DFT results

- rutile O2V (100) in P4_2/mnm, slab thickness = 4.5 Å: LDA work function 5.66 eV; vs measured: O2V (P21/c): work function = 4.81 eV
- MoS2Te2W in P3m1, neutral molybdenum vacancy, calculated in a cell of 24 atoms: PBE+D3(BJ) computed gap between filled and empty levels 0.000 eV
- orthorhombic tridymite (O2Si) in C222_1: PBEsol lattice constant a 4.978 Å, lattice constant b 8.838 Å, lattice constant c 8.289 Å, density 2.189 g/cm³, mean distance to the nearest neighbour 1.611 Å, shortest distance between two atoms 1.606 Å; vs measured: a = 5.034, b = 8.755, c = 8.212 Å (diffraction, on the paper's own axes), density = 2.26 g/cm³ (α-tridymite)
- GaBSb2 in P-4m2, neutral Sb-on-Ga antisite, 64-atom cell, from the pure elements: r²SCAN+D3(BJ) (remark: doubtful: it includes the strain energy of another functional's geometry) formation energy 2.03 eV
- NiSi2 in Fm-3m, neutral Ni vacancy, 24-atom cell, Si-rich: optB88-vdW (remark: doubtful: it includes the strain energy of another functional's geometry) formation energy 1.26 eV
- SSb4SeTe4 in Pm, two-dimensional (2D) nanosheet, 1L nanosheet: HSE06@PBE computed smallest direct gap 1.225 eV
- orthorhombic MgSiN2 in Pna21, (010) surface, 9.7 Å film: HSE06@PBE computed smallest direct gap 4.479 eV; vs measured: MgSiN2 (Pna21): smallest direct gap = 6.35 eV (film, optical transmittance)
- CuS2 in Pa-3, neutral sulfur interstitial, calculated in a cell of 24 atoms: LDA density of states within about 0.4 eV of the Fermi level 0.428 states/eV per atom
- tetragonal MgO6Sr2W (100), slab thickness = 5.5 Å: r²SCAN electron affinity 1.94 eV
- B2 CoAl in Pm-3m: LDA density of states within about 0.2 eV of the Fermi level 0.459 states/eV per atom, mean Fermi velocity 3.122 10⁵ m/s
- AlNi, (110) surface slab, approximately 12 Å thick: PBEsol lattice constant a 2.862 Å, lattice constant b 4.048 Å, mean distance to the nearest neighbour 2.447 Å, height between the outermost atoms 10.29 Å
- TaMoS4 in C2/m: r²SCAN+D3(BJ) volume 18.7 Å³/atom
- FeNi2Pd (100) in I4/mmm, slab thickness = 5.4 Å: PBEsol work function 4.79 eV
- Cd2S5SeZn4 in P3m1, copper replacing cadmium (next to 1 S and 3 Se), 1-in-6 replacement: PBEsol lattice constant a 3.867 Å, lattice constant c 19.38 Å, mean distance from the doped site to its 4 nearest neighbours 2.311 Å, change in volume per atom -2.147 %
- AlLaO3 in I4/mcm, neutral aluminum-on-lanthanum antisite, vs. pure elements, 40 atoms/cell: r²SCAN (remark: doubtful: it includes the strain energy of another functional's geometry) formation energy 6.33 eV
- Ba2HfO12Sr2Zr3 in P-1: PBE mean electron effective mass 0.60 m_e